When Nb6ZrC2N5 in Imm2, orthorhombic is calculated with SevenNet-0 (machine-learned potential) (remark: without LO-TO splitting), the highest zone-center phonon frequency is 552 cm⁻¹.
When TaHfVSe6 in R3, rhombohedral is calculated with v2-sregTM, the net magnetic moment is 0.22 μB per atom.
We ran hybrid DFT (HSE06) on AgAl2S4 in P-42m (+1% biaxial strain in the (001) plane) and found that its density of states within about 0.2 eV of the Fermi level is 0.513 states/eV per atom, its energy relative to the unstrained cell is 1.322 meV/atom and its mean in-plane stress, positive in tension is 0.829 GPa.
When Sn2Be2P3Sb in C2, monoclinic (fixed Be2Sn2P3As cell) is calculated with PET-OMAD-S (machine-learned potential), the shear modulus (Hill average) is 40.42 GPa, the Young's modulus (Hill average) is 104.8 GPa, the Poisson's ratio (Hill average) is 0.296, the longitudinal speed of sound in a polycrystal is 5.354 km/s, the transverse speed of sound in a polycrystal is 2.883 km/s and the elastic Debye temperature is 352.6 K.
When VNiLa2O6 in R-3, rhombohedral (1.5 GPa) is calculated with DFT (LDA), the density of states within about 0.2 eV of the Fermi level is 0.493 states/eV per atom, the spin polarisation near the Fermi level is -98.19 % and the largest spin moment on one atom is 1.282 μB.
When TiTaNbCo in F-43m is calculated with hybrid DFT (HSE06) (remark: doubtful: a missing or small moment may come from starting with too little spin, or none; without LO-TO splitting), the highest zone-center phonon frequency is 255 cm⁻¹.
We ran DFT (LDA) on Ni2FeCa4C5 in C2/m, monoclinic (remark: not the ground state) and found that its net magnetic moment is 0.14 μB per atom.
In experiments on HfCu2Te3 (C2/m), a = 20.188, b = 4.054, c = 7.216 Å (crystal structure determination, on the paper's own axes). We ran hybrid DFT (HSE06) on HfCu2Te3 in C2/m, monoclinic ([100] axis strained uniaxially by -1.2%) and found that its lattice constant a is 20.13 Å, its lattice constant b is 4.097 Å, its lattice constant c is 7.308 Å, its density is 7.646 g/cm³, its mean distance to the nearest neighbour is 2.623 Å and its shortest distance from Te to its first shell of neighbours is 2.592 Å.
We ran DFT (r2SCAN) on TaNi2LaO6 in R3, rhombohedral and found that its formation energy is -2.49 eV per atom.
We ran DFT (r2SCAN) on Hg2GaAlCl4 in Cm and found that its calculated band gap is 1.23 eV.
When PbCoIrMn in F-43m, cubic is calculated with PET-OMat-S (machine-learned potential), the formation energy is 0.23 eV per atom.
When Ta2BaK2O7 in I4/mmm, tetragonal is calculated with SevenNet-0 (machine-learned potential), the lowest optical phonon at the zone centre (negative if imaginary) is 64.06 cm⁻¹.
When AuFeY2 in P4/mmm, tetragonal ((001) plane strained biaxially by +0.75%) is calculated with DFT (PBEsol), the density of states within about 0.2 eV of the Fermi level is 1.059 states/eV per atom, the mean Fermi velocity is 3.257 10⁵ m/s, the spin polarisation near the Fermi level is -34.51 %, the magnetocrystalline anisotropy per volume (positive for an easy axis) is -1.862 MJ/m³, the orbital moment of the most magnetic element is 0.058 μB and the mean in-plane stress, positive in tension is 0.562 GPa.
We ran hybrid DFT (HSE06) on AlLu3O6 in Cmc2_1, orthorhombic and found that its longest distance from Lu to its first shell of neighbours is 2.532 Å.
We ran SCAN+rVV10 on SnP4S7 in P-3m1, trigonal and found that its density of states within about 0.4 eV of the Fermi level is 0.243 states/eV per atom.
We ran DFT (r2SCAN) on Ni3Co5Ir2 in P3m1, trigonal and found that its net magnetic moment is 1.27 μB per atom.